First-principles data

We ran Stillinger-Weber (force field) on CdZn5S5Te (P3m1) and found that its lowest Γ-point phonon frequency excluding acoustic modes (imaginary reported as negative) is 36.24 cm^-1.
We ran DFT-PBE on ordered Hg0.25Mg0.75S0.75Se0.25 (P3m1, trigonal) and found that its lowest Γ-point phonon frequency excluding acoustic modes (imaginary reported as negative) is 30.72 cm^-1.
We ran Tersoff (force field) on ordered Si0.5Ge0.5 (P3m1, trigonal) (ε_biax = +1.5% in the (0001) plane) and found that its lowest Γ-point phonon frequency excluding acoustic modes (imaginary reported as negative) is 98.11 cm^-1.
We ran MACE-MPA-0 (machine-learned potential) on KLaHf2O6 (P4/mmm) and found that its lowest Γ-point phonon frequency excluding acoustic modes (imaginary reported as negative) is -68.72 cm^-1.
We ran EAM (force field) on cubic Laves phase ZrW2 (ε_biax = -3.6% in the (001) plane) and found that its lowest Γ-point phonon frequency excluding acoustic modes (imaginary reported as negative) is 77.97 cm^-1.
When CuCd2ZnO4 (P3m1) is calculated with MACE-MPA-0 (machine-learned potential), the lowest Γ-point phonon frequency excluding acoustic modes (imaginary reported as negative) is 33.62 cm^-1.
When wurtzite boron nitride (shear strain of +1.12% between the [1-100] and [11-20] directions) is calculated with DFT-PBEsol, the lowest Γ-point phonon frequency excluding acoustic modes (imaginary reported as negative) is 467.3 cm^-1.
We ran DFT-PBEsol on magnesium metatitanate (R-3, rhombohedral) (using the CdTiO3 cell parameters) and found that its lowest Γ-point phonon frequency excluding acoustic modes (imaginary reported as negative) is 145.1 cm^-1, its mean clamped-ion dielectric constant is 4.675, its polarization-averaged long-wavelength refractive index is 2.162 and its n_e − n_o is -0.293. When unstrained MgTiO3 (geikielite (hexagonal), R-3) is measured, the refractive index is 2.19 (mean index).
When TiO2(B) (C2/m) is calculated with DFT-PBE, the lowest Γ-point phonon frequency excluding acoustic modes (imaginary reported as negative) is 117.9 cm^-1, the mean clamped-ion dielectric constant is 6.101 and the polarization-averaged long-wavelength refractive index is 2.470. Experimentally, TiO2 (phase not stated) has a refractive index of 2.853 (single crystal, at 435.8 nm, 298 K). Experimentally, TiO2 (rutile, P42/mnm) has an electronic permittivity of 7.37 (weighted mean over directions).
When LaScAl2O6 (P-3m1, trigonal) is calculated with MACE-MPA-0+D3(BJ) (machine-learned potential), the lowest Γ-point phonon frequency excluding acoustic modes (imaginary reported as negative) is 107.2 cm^-1.
We ran DFT-PBE on norsethite BaMgC2O6 (R-3m, rhombohedral) (ε_biax = +0.75% in the (10-10) plane) and found that its lowest Γ-point phonon frequency excluding acoustic modes (imaginary reported as negative) is -88.69 cm^-1, its mean clamped-ion dielectric constant is 2.766 and its polarization-averaged long-wavelength refractive index is 1.663. In the lab, unstrained BaMgC2O6 (R-3m) shows a refractive index of 1.519 (at 589 nm, along c, 298 K, immersion).
We ran MACE-MPA-0 (machine-learned potential) on In2AlAs2Sb (P3m1, trigonal) (ε_biax = -0.8% in the (0001) plane) and found that its lowest Γ-point phonon frequency excluding acoustic modes (imaginary reported as negative) is 31.44 cm^-1.